Calculated properties

With r2SCAN+rVV10, we obtain for C40 Si2Ta a transverse wave speed c_T in a polycrystalline solid of 4.170 km/s and a θ_D from elastic constants of 562.9 K. When it is measured, the Debye temperature is 552 K (from elastic constants, resonant ultrasound).
Calculations on GeHfO8Si2 in Immm with LAK yield a transverse wave speed c_T in a polycrystalline solid of 4.759 km/s and a θ_D from elastic constants of 744.9 K.
Calculations on ordered Mg0.5Zn0.5Se in Pmc21 with DFT (PBE) yield a transverse wave speed c_T in a polycrystalline solid of 2.205 km/s and a θ_D from elastic constants of 250.7 K.
With PET-OMat-S (machine-learned potential), we obtain for AuIn2Sb3 in Cm (Cm order) a transverse wave speed c_T in a polycrystalline solid of 0.906 km/s and a θ_D from elastic constants of 94.50 K.
With DFT (PBE), we obtain for AsGa in R-3m a transverse wave speed c_T in a polycrystalline solid of 2.736 km/s and a θ_D from elastic constants of 311.2 K. In the lab, AsGa (F-43m) shows a transverse speed of sound of 3.35 km/s (single crystal, 300 K, piezoelectrically active shear mode). In the lab, AsGa (phase not stated) shows a Debye temperature of 342 K (80 K, calorimetric).
Calculations on CdSeTe3Zn3 in Pmm2 with DFT (PBEsol) yield a transverse wave speed c_T in a polycrystalline solid of 1.947 km/s and a θ_D from elastic constants of 213.7 K.
With DFT (PBE), we obtain for B3NP2 in P3m1 a transverse wave speed c_T in a polycrystalline solid of 6.896 km/s and a θ_D from elastic constants of 1056 K.
With DFT (PBE), we obtain for AuS in F-43m a transverse wave speed c_T in a polycrystalline solid of 0.700 km/s and a θ_D from elastic constants of 83.83 K.
Calculations on InGa3P4 in Cm with DFT (PBEsol) yield a transverse wave speed c_T in a polycrystalline solid of 3.219 km/s and a θ_D from elastic constants of 383.8 K.
With MACE-MPA-0 (machine-learned potential), we obtain for wurtzite Si0.5Ge0.5 in P63mc a transverse wave speed c_T in a polycrystalline solid of 3.485 km/s and a θ_D from elastic constants of 411.9 K.
With DFT (PBEsol), we obtain for BiNbO4 in Cmmm a transverse wave speed c_T in a polycrystalline solid of 2.908 km/s and a θ_D from elastic constants of 403.0 K.
With DFT (PBEsol), we obtain for HfO8Sn2Ti in P-1 a transverse wave speed c_T in a polycrystalline solid of 3.720 km/s and a θ_D from elastic constants of 543.5 K.
With DFT (PBE), we obtain for Al3P2Sb in Imm2 a transverse wave speed c_T in a polycrystalline solid of 3.574 km/s and a θ_D from elastic constants of 412.4 K.
Calculations on ordered Hf0.25Zr0.75O2 in Immm with DFT (PBE) yield a transverse wave speed c_T in a polycrystalline solid of 3.917 km/s and a θ_D from elastic constants of 553.4 K.
Calculations on hcp In in P63/mmc (started as hcp) with DFT (PBEsol) yield a transverse wave speed c_T in a polycrystalline solid of 0.652 km/s and a θ_D from elastic constants of 75.09 K. Experimentally, In (A6 (tetragonal), I4/mmm) has a transverse speed of sound of 710 m/s. Experimentally, In (tetragonal, I4/mmm) has a Debye temperature of 109 K (approximate).
With DFT (PBE), we obtain for HfO6Pb2Zr in R3m a transverse wave speed c_T in a polycrystalline solid of 2.544 km/s and a θ_D from elastic constants of 344.4 K.
With DFT (PBEsol), we obtain for Mg5O7Zn2 in C2/m a transverse wave speed c_T in a polycrystalline solid of 4.805 km/s and a θ_D from elastic constants of 750.0 K.
Calculations on CInScTa in P3m1 (P3m1 order with 33% unlike pairs) with SevenNet-l3i5 (machine-learned potential) yield a transverse wave speed c_T in a polycrystalline solid of 2.625 km/s and a θ_D from elastic constants of 340.5 K.
With r2SCAN meta-GGA, we obtain for SnSi4Ge5 in I-4m2 a transverse wave speed c_T in a polycrystalline solid of 3.592 km/s and a θ_D from elastic constants of 417.6 K.
Calculations on ordered Ge0.25Si0.75O2 in P2/m with r2SCAN meta-GGA yield a transverse wave speed c_T in a polycrystalline solid of 6.474 km/s and a θ_D from elastic constants of 1060 K.
With r2SCAN+D3(BJ), we obtain for ordered AlP0.5As0.5 in R3m a transverse wave speed c_T in a polycrystalline solid of 3.952 km/s and a θ_D from elastic constants of 471.1 K.
With DFT (PBE), we obtain for Ge2N8Si3Sn in Pm a transverse wave speed c_T in a polycrystalline solid of 4.220 km/s and a θ_D from elastic constants of 608.4 K.
Calculations on NSc in P63/mmc (started as P-3m1) with DFT (PBE) yield a transverse wave speed c_T in a polycrystalline solid of 4.984 km/s and a θ_D from elastic constants of 729.2 K. Experiment gives NSc (Fm-3m) a Debye temperature of 721 K.
With SevenNet-l3i5 (machine-learned potential), we obtain for ordered Ta0.75Nb0.25C in P2/c a transverse wave speed c_T in a polycrystalline solid of 3.554 km/s and a θ_D from elastic constants of 525.7 K.